DFT results

* Cs2Se [Pnma]: r²SCAN+rVV10 lowest optical phonon frequency at Γ 27 cm⁻¹, highest zone-centre vibrational frequency including the LO shift 141 cm⁻¹
* MnNaAs [P4/nmm]: hybrid DFT (HSE06) calculated VBM–CBM gap 1.61 eV
* AlHg2PSe2 [Cc]: hybrid DFT (HSE06) net magnetization 0.00 μB per atom
* YAsTe [I4/mmm]: r²SCAN+rVV10 formation energy from the elements -1.32 eV/atom
* PtUO4 [Immm], temperature: 600, doping: 20: scattering in proportion to the density of states in r²SCAN with spin-orbit coupling S (n-type, 10²⁰ cm⁻³, 600 K, τ ∝ 1/DOS) -380 μV/K, S (p = 10²⁰ cm⁻³, T = 600 K, τ⁻¹ ∝ DOS) 157 μV/K
* BeGa2Te4 [I-4]: r²SCAN, of the electrons alone, at long wavelengths double refraction 0.014, refractive index 2.995
* 1T-CoTe2: r²SCAN+rVV10 V/N 22.5 Å³/atom; vs measured: CoTe2 (Pnnm): volume 21.60 Å³/atom (diffraction)
* LiF [P63/mmc]: r²SCAN, of the electrons alone, at long wavelengths refractive index 1.411, double refraction 0.001; vs measured: LiF (Fm-3m): refractive index 1.445 (single crystal, at 193.5 nm)
* Mn2GdH6 [F-43m]: DFT (r2SCAN) calculated VBM–CBM gap 1.53 eV
* NbBiSiO6 [P312]: r²SCAN+rVV10 net magnetization 0.00 μB per atom
* rhombohedral NaN3: DD-r²SCANH DD-r²SCANH direct–fundamental gap difference E_g,dir − E_g 0.51 eV
* CuNaS [Cmcm]: hybrid DFT (HSE06) calculated VBM–CBM gap 1.86 eV